Simulation summary

tetragonal barium ruthenium phosphide (BaRu2P2) in I4/mmm, neutral missing phosphorus atom, 25-atom supercell, referenced to the pure elements / DFT-r2SCAN (remark: doubtful: it includes the strain energy of another functional's geometry) / formation enthalpy: 4.9 eV
rhombohedral Al4C3, (11-20) face, d_slab = 6.7 Å / DFT-PBEsol / computed band gap: 1.4 eV; vs lab value: bulk Al4C3 (R-3m): band gap = 2.3 eV (single crystal, optical absorption)
orthorhombic zinc gallium aluminum oxide (ZnGaAlO4) in Imma, lithium dopant on a zinc site, 1 out of 4 / DFT-PBEsol / energy of substitution: 1.1 eV
rhombohedral NbHfCN in R3m, neutral missing carbon atom, supercell size: 28 atoms / DFT-r2SCAN / mean outward NN displacement Δr around the defect: 0.091 Å / largest displacement magnitude among host-lattice atoms: 0.096 Å
CaPd3O4 in Pm-3n, N substituting for O, 1 in 16 / DFT-PBEsol / cell parameter a: 5.726 Å / ⟨d⟩ from the doped site to its 3 NNs: 1.958 Å / relative change in volume per atom: -0.131 %
Ge3Si3N8 in Pm / DFT-PBE / cell parameter a: 7.872 Å / b: 3.017 Å / lattice parameter c: 7.901 Å
rhombohedral Cd2SSe in R3m, arsenic dopant on a sulfur site, +0.5% (0001) biaxial strain ({111} of the parent cubic lattice), 1 out of 7 replaced / DFT-PBEsol / energy of substitution: 2.2 eV
SbTaSe4 in Cm, sheet, 3 layers / PBE+D3(BJ) / energy of cleavage: 0.5 J/m2
cubic TaK2SbO6 in Fm-3m, nitrogen dopant on an oxygen site, 1 out of 24 / DFT-PBEsol / M_tot per cell: 1 Bohr magnetons / maximum atom-resolved spin moment: 0.490 Bohr magnetons
GaAlB2N4 in Cm, (010) surface, 4.2 Å film / DFT-PBE / conduction band minimum below the vacuum level: 3.9 eV
hcp Zn in P63/mmc, neutral vacancy, supercell size: 36 atoms / DFT-PBE / DOS within ~0.4 eV of EF: 0.221 states/eV per atom
orthorhombic CsCNS in Pnma, (100) face, d_slab = 12.3 Å / DFT-PBE / VBM depth below vacuum: 5.5 eV